DFT results

RhGaS (Pmn21) (+1% uniaxial strain along [010]) was studied in r2SCAN meta-GGA, where its mean atomic volume equals 16 Å3/atom.
Within rev-vdW-DF2, Ta2MoN3 (R32, rhombohedral) (+1% uniaxial strain along [0001]) is found to have a mean atomic volume of 11 Å3/atom.
Mn3B4 (Immm) was studied in r2SCAN meta-GGA, where its mean atomic volume equals 8 Å3/atom. Experiment gives it a volume of 8.24 Å³/atom (diffraction).
IrCuAl2 (P63mc, hexagonal) was studied in HSE12s, where its mean atomic volume equals 15 Å3/atom.
InAl4PAs4 (Imm2, orthorhombic) was studied in MACE-MPA-0 (machine-learned potential), where its mean atomic volume equals 24 Å3/atom.
NaCdClBr2 (P21/m, monoclinic) was studied in MACE-MPA-0 (machine-learned potential), where its mean atomic volume equals 30 Å3/atom.
Within r2SCAN meta-GGA, ScMnRhPt (F-43m) is found to have a mean atomic volume of 16 Å3/atom.
AuF3 (auric fluoride) (R-3m, rhombohedral) was studied in HSE12, where its mean atomic volume equals 18 Å3/atom.
Within PET-MAD-S 1.6 (machine-learned potential), AlB2P3 (P3m1, trigonal) is found to have a mean atomic volume of 14 Å3/atom.
Within PET-OMat-S (machine-learned potential), half-Heusler HfPdSn (+2.4% biaxial strain in the (111) plane) is found to have a mean atomic volume of 22 Å3/atom. In the lab, unstrained HfPdSn (F-43m) shows a volume of 20.83 Å³/atom (diffraction).
Sr2Al3Ge (Pmm2, orthorhombic) was studied in DFT (PBEsol), where its mean atomic volume equals 26 Å3/atom.
Li2TlI3 (P-4m2) (at 3 GPa) was studied in DFT (PBEsol), where its mean atomic volume equals 29 Å3/atom.
Within DFT (PBEsol), ZrMgSi (P-6m2) is found to have a mean atomic volume of 18 Å3/atom.
Within r2SCAN meta-GGA, BaMgAl3 (I-4m2, tetragonal) (+1% uniaxial strain along [100]) is found to have a mean atomic volume of 25 Å3/atom.
Within SOGGA11, Sc6In3PN2 (C2/m, monoclinic) is found to have a mean atomic volume of 19 Å3/atom.
LaLuCu2O4 (P-3m1, trigonal) was studied in DFT (PBEsol), where its mean atomic volume equals 16 Å3/atom.